Computed values

We ran DFT (PBEsol) on S substituting for N (site 3 of 4) in Ta3Nb4C3N4 (P3m1) (25% S) and found that its DOS near EF (about ±0.4 eV) is 0.395 states/eV per atom.
We ran DFT-LDA on a Cu_{Cr} center in C11b Cr2Al (I4/mmm, #139) (1 in 18) (remark: doubtful: it includes the strain energy of another functional's geometry) and found that its ΔE_sub is 0.46 eV.
We ran r2SCAN meta-GGA on a Ru_{Ir} center in Y4IrIn (F-43m, #216) (1 in 4) and found that its a-axis lattice constant is 13.68 Å, its ⟨d⟩ from the doped site to its 6 NNs is 2.820 Å and its per-atom volume change ΔV/V0 is -0.148 %.
When the (101) surface of SrBe2N2 (I4/mcm, #140) (8.9 Å film) is calculated with HSE06 hybrid DFT, the ionization energy is 4.34 eV.
When Ru2CuAl3 (P4/nmm, #129) is calculated with SevenNet-l3i5 (machine-learned potential), the GH is 51.14 GPa, the aggregate Young's modulus Y (VRH) is 139.7 GPa, the elastic modulus C11 is 251.3 GPa, the elastic modulus C12 is 133.4 GPa, the elastic modulus C13 is 143.2 GPa and the elastic modulus C33 is 217.1 GPa.
When a W_{Mo} center in MoCuAl4 (P4/mmm, #123) (1 in 4) is calculated with vdW-DF3-opt1, the DOS near EF (about ±0.4 eV) is 0.490 states/eV per atom.
We ran SevenNet-l3i5 (machine-learned potential) on a neutral Va_{Ge} center (site 1 of 2) in 4H-germanium carbide (P6_3mc, #186) (32-atom cell, C-rich) and found that its E_f is 6.23 eV.
When a neutral Va_{Ga} center in BaSrPd2Ga2 (P-3m1, #164) (24-atom cell) is calculated with HSE06 hybrid DFT, the DOS near EF (about ±0.4 eV) is 0.544 states/eV per atom.
We ran r2SCAN meta-GGA on KCuTe (P6_3/mmc, #194) and found that its atomic volume is 28.6 Å³ per atom. When it is measured, the volume is 28.57 Å³/atom (diffraction).
When Zr substituting for Nb in a sheet of NbSn3S8 (1 in 4) is calculated with r2SCAN meta-GGA, the work function φ is 5.78 eV.
We ran WC on Ag7Cu (I4/mmm) and found that its DOS near EF (about ±0.4 eV) is 0.277 states/eV per atom.
We ran r²SCAN+D3(BJ)-ATM on a neutral Va_{Ga} center (site 3 of 3) in Ga2Al2PAs3 (Cm, #8) (32-atom cell, from the pure elements) and found that its E_f is 4.25 eV.
When the (001) surface of SrRuPb2O6 (P2_1/c, #14) (4.1 Å film) is calculated with vdW-DF-cx, the electron affinity (EA) is 3.94 eV.
When Cs3Au2Br (P4/mmm, #123) is calculated with DFT (PBEsol), the calculated band gap Eg is 1.60 eV.
When Na5MoNO4 (Cmcm, #63) is calculated with r2SCAN meta-GGA, the a-axis lattice constant is 9.765 Å, the unit-cell parameter b is 5.772 Å and the lattice parameter c is 10.65 Å.
We ran rVV10 on VNICl3 (P-1, #2) and found that its atomic volume is 25.8 Å³ per atom.
We ran r2SCAN meta-GGA on MgZr4InC2 (P-6m2) and found that its DOS near EF (about ±0.4 eV) is 0.511 states/eV per atom.
When the (110) surface of mercuric fluoride (Fm-3m, #225) (3.9 Å film) is calculated with HSE06 hybrid DFT, the calculated band gap Eg is 3.28 eV.
We ran HSE06 hybrid DFT on a neutral Va_{Ga} center in LaHfAu2Ga2 (Amm2, #38) (24-atom cell) (remark: doubtful: the average over energy may be far from the value at the Fermi level itself, and can even change the other way) and found that its DOS near EF (about ±0.4 eV) is 0.493 states/eV per atom.
When a Mo_{Ti} center in Ti2WNi (Fm-3m, #225) (1 in 16) is calculated with HISS, the DOS near EF (about ±0.4 eV) is 0.469 states/eV per atom.
When a Pb_{Ge} center in Be2Ge2PAs3 (C2, #5) (1 in 8) is calculated with LC-ωPBE, the calculated largest Eg near the Fermi energy is 5.395 eV and the calculated energy of the lowest unoccupied state relative to the highest occupied state is 5.395 eV.
We ran HSE12 on Mo2GaC MAX phase (P63/mmc) and found that its DOS near EF (about ±0.4 eV) is 0.385 states/eV per atom.
When an Ag_{Zn} center in CePd2Zn3 (P6/mmm, #191) (1 in 18) is calculated with r2SCAN meta-GGA, the DOS near EF (about ±0.4 eV) is 0.743 states/eV per atom, the spin polarisation of the electronic states near the Fermi level is 30.79 %, the net spin magnetization integrated over the cell is 7.964 Bohr magnetons and the max. atomic spin moment ms is 0.978 Bohr magnetons.
We ran DFT (PBEsol) on a Ni_{In} center in D022 Pd3In (1 in 8) and found that its DOS near EF (about ±0.4 eV) is 0.833 states/eV per atom, its spin polarisation of the electronic states near the Fermi level is -8.85 %, its net spin magnetization integrated over the cell is 0.918 Bohr magnetons and its max. atomic spin moment ms is 0.668 Bohr magnetons.